First-principles data

Calculations on BaZnTiSe4 (100) [P4/nbm] (12.2 Å thick) with DFT-r2SCAN yield an ionization energy of 6.04 eV. Calculations on the (010) surface of Ga5PAs3Sb [Imm2] (8.1 Å film) with HSE03 yield an ionization energy of 5.00 eV. With HSE06+D3, we obtain for a sheet of YHBrI [P-3m1] (1 layer) a calculated smallest direct gap of 4.469 eV and a hole mass (harmonic mean over directions) of 3.751 m_e. With HSEsol, we obtain for Cd substituting for Ga in Mg2PtGaO6 [R3] (1 in 4) a density of states within about 0.4 eV of the Fermi level of 0.283 states/eV per atom. With DFT-r2SCAN, we obtain for PbTa2V2O11 [R-3m] a mean electron effective mass of 1.04 m_e. Calculations on a neutral Mn vacancy in Rb3MnH5 [I4/mcm] (36-atom cell) with DFT-HSE06 (remark: not the ground state; doubtful: the cell, or its vacuum, may be too small for this result) yield a calculated widest gap near the Fermi level of 3.217 eV and a calculated gap between filled and empty levels of 3.217 eV. With DFT-HSE06, we obtain for the (10-10) surface of Ni3In [P63/mmc] (9.1 Å film) a calculated band gap of 0.00 eV. In experiments on bulk Ni3In (P63/mmc), the band gap is 0 eV (a metal, no gap). With DFT (LDA), we obtain for a thin (0001)-oriented layer of Fe7Ni2 (thickness ≈ 7 Å, indexed as {111} in the underlying cubic cell) a work function of 4.40 eV. Calculations on a thin (100)-oriented layer of Au3Sn4 (thickness ≈ 8 Å, indices referred to the ordered cell, Ge substituted for the outermost Sn) with DFT-HSE06 (remark: doubtful) yield a work function of 4.38 eV. With DFT-HSE06, we obtain for Al3B2P4As (010) [Cm] (5.3 Å thick) an ionization energy of 5.70 eV. Calculations on the (100) surface of La2Rh2In3 [C2/m] (4.7 Å film) with DFT-r2SCAN yield a calculated band gap of 0.00 eV. With PBEsol+DMFT, we obtain for a neutral Ni-on-Y antisite in MgYNi4 [F-43m] (24-atom cell) a largest lasting moment of a d shell in the paramagnet of 0.314 μB and a largest instantaneous moment of a d shell of 1.009 μB.